DFT results

[DFT-LDA] C (No. 227), at 1.5 GPa (remark: without LO-TO splitting): highest phonon wavenumber at q = 0 (without LO–TO splitting) = 1328 1/cm; vs measured: C (diamond, Fd-3m) at ambient pressure: highest zone-centre phonon = 1332 cm⁻¹ (single crystal, Raman)
[DFT (PBEsol)] cubic GeTiO3 (remark: without LO-TO splitting): highest phonon wavenumber at q = 0 (without LO–TO splitting) = 584 1/cm
[DFT-LDA] K3Sb2Cl9 (No. 150) (remark: without LO-TO splitting): highest phonon wavenumber at q = 0 (without LO–TO splitting) = 305 1/cm
[SevenNet-l3i5 (machine-learned potential)] Ge5Si7 (No. 156) (remark: without LO-TO splitting): highest phonon wavenumber at q = 0 (without LO–TO splitting) = 441 1/cm
[DFT (PBE)] TiSnO4 (Pnc2), -2.4% uniaxial strain along [010] (remark: without LO-TO splitting): highest phonon wavenumber at q = 0 (without LO–TO splitting) = 761 1/cm
[r2SCAN meta-GGA] Ga2AlSb3 (No. 156) (remark: without LO-TO splitting): highest phonon wavenumber at q = 0 (without LO–TO splitting) = 329 1/cm
[DFT (PBEsol)] trigonal K2GeF6, on the lattice of K2IrF6 (remark: without LO-TO splitting): highest phonon wavenumber at q = 0 (without LO–TO splitting) = 577 1/cm; vs measured: unstrained K2GeF6 (P-3m1): highest zone-centre phonon = 630 cm⁻¹ (powder, Raman)
[DFT (PBEsol)] ScAlN2 (No. 123), +2% uniaxial strain along [100] (remark: without LO-TO splitting): highest phonon wavenumber at q = 0 (without LO–TO splitting) = 639 1/cm
[Tersoff (force field)] wurtzite SiGe (No. 186), +1% biaxial strain in the (0001) plane (remark: without LO-TO splitting): highest phonon wavenumber at q = 0 (without LO–TO splitting) = 442 1/cm; vs measured: Si0.5Ge0.5 (diamond-type random alloy, Fd-3m): highest zone-centre phonon = 490 cm⁻¹ (film, 300 K, Raman scattering)
[DFT (PBE)] L21 NbFe2Al, -1.5% biaxial strain in the (001) plane (remark: without LO-TO splitting): highest phonon wavenumber at q = 0 (without LO–TO splitting) = 351 1/cm
[GFN1-xTB (tight binding)] SiC (No. 51) (remark: doubtful: it relaxed to a cell whose proportions differ from the given one's by over 8%; without LO-TO splitting): highest phonon wavenumber at q = 0 (without LO–TO splitting) = 1038 1/cm; vs measured: SiC (3C (zinc blende), F-43m): highest zone-centre phonon = 797.5 cm⁻¹ (292 K, FTIR reflectance)
[DFT (PBEsol)] hcp Pt (No. 194), +4.5% biaxial strain in the (0001) plane, other dimensions held (remark: without LO-TO splitting): highest phonon wavenumber at q = 0 (without LO–TO splitting) = 148 1/cm